Calculated properties

formula & space group & system & functional & volume per atom [Å³ per atom] & experiment \\
\hline
TaSbS$_{5}$ & Pm & at 12 GPa & PET-OMat-S (machine-learned potential) & 20 & - \\
SnHfO$_{4}$ & Pmma & -4.5% biaxial strain in the (100) plane & r2SCAN+D3(BJ)-ATM & 19 & - \\
Ru$_{4}$LaP$_{12}$ & Im$\bar{3}$ & -0.8% biaxial strain in the (111) plane & r2SCAN & 15 & - \\
Cu2AsBr & P3m1 & - & PET-OMat-S (machine-learned potential) & 21 & - \\
AgW$_{4}$Ta$_{3}$ & Pm & - & PBE & 17 & - \\
TiAl$_{2}$BaO$_{6}$ & P4/mmm & - & MACE-MPA-0 (machine-learned potential) & 11 & - \\
Cs$_{6}$OCl$_{4}$ & R$\bar{3}$c & +1% uniaxial strain along [0001] & PBEsol & 38 & unstrained Cs6OCl4 (R-3c): volume = 38.18 Å³/atom (diffraction) \\
MgAlCH & P4/mmm & +0.75% uniaxial strain along [110] & PBEsol & 10 & - \\